Computed values

cubic Ga16 Hf6 Os7 [Fm-3m] | DFT (r2SCAN) | average volume per atom 16.1 Å3/atom
tetragonal Al2 Te4 Zn1 [I-42m] | DFT (r2SCAN) | average volume per atom 30.9 Å3/atom
tetragonal Fe2 Tc1 Tl1 [I4/mmm] | DFT (r2SCAN) | average volume per atom 15.6 Å3/atom
monoclinic Ir3 Ru2 Sb5 Te5 [Pc] | r2SCAN+rVV10 | average volume per atom 22.3 Å3/atom
triclinic Ga1 Li7 Nb2 O10 [P-1] | DFT (r2SCAN) | average volume per atom 9.1 Å3/atom
Wadsley–Roth Nb9O21(PO4) [I-4] | DFT (r2SCAN) | average volume per atom 13.4 Å3/atom; vs experiment: volume = 13.31 Å³/atom (diffraction)
MgGa2O4 [P4122] | r2SCANh | average volume per atom 10.0 Å3/atom
monoclinic Cd1 Pb3 S4 [C2/m] | r2SCAN+rVV10 | average volume per atom 24.6 Å3/atom